Computed values

Calculations on the (010) surface of CoFe (P21/m) (12.0 Å film) with GGA-PBE yield a surface energy of 2.3 J/m2.
With GGA-PBEsol, we obtain for the (010) surface of Ta2O5 (Pmmn) (13.0 Å film) a mean distance to the nearest neighbour of 1.923 Å, a distance between the film's outermost nuclei of 10.98 Å and a shortest distance between two atoms of 1.880 Å.
With GGA-PBEsol, we obtain for a 2D sheet of PtSnS₂Se₂ (remark: doubtful: the average over energy may be far from the value at the Fermi level itself, and can even change the other way) a density of states within about 0.4 eV of the Fermi level of 0.012 states/eV per atom.
Calculations on the (010) surface of CoNiGeSi (Pmc21) (5.8 Å film) with GGA-PBEsol yield a work function of 4.4 eV.
With PBE+D3(BJ), we obtain for ZnSnSe₂ (R3m, No. 160) (remark: without LO-TO splitting) a highest zone-center phonon of 242 cm-1.
Calculations on copper-site cadmium in CuCa₂Ge (Amm2, No. 38) (25% Cd) with revPBE yield a density of states within about 0.4 eV of the Fermi level of 0.634 states/eV per atom.
Calculations on TiHf₄C₂N₃ (Cm, No. 8) with GGA-PBE yield a density of states within about 0.4 eV of the Fermi level of 0.250 states/eV per atom.
With optB86b-vdW, we obtain for In4As3P (Cm) (remark: doubtful: it includes the strain energy of another functional's geometry) an energy of mixing from InP and InAs in the P63mc structure of 4.931 meV/atom.
Calculations on Hf2S3Se (P3m1) with HSE yield a calculated widest gap near the Fermi level of 1.385 eV and a calculated gap between filled and empty levels of 1.385 eV.
Calculations on Cu substituting for Co (site 1 of 4) in MnCo7 (R-3m) (1 in 28) with GGA-PBEsol yield a density of states within about 0.4 eV of the Fermi level of 1.298 states/eV per atom, a spin polarisation near the Fermi level of -57.59 %, a net spin moment of the cell of 58.13 μB and a largest spin moment on one atom of 2.732 μB.
Calculations on SnGe3S8 (I-42m) with PBE+D3(BJ) yield an electron effective mass of 0.21 m_e.
Calculations on HT-clinoenstatite magnesium metasilicate with SevenNet-0 (machine-learned potential) yield a volume of 11 Å³/atom. As measured, MgSiO3 (Pbca) has a volume of 10.40 Å³/atom (diffraction).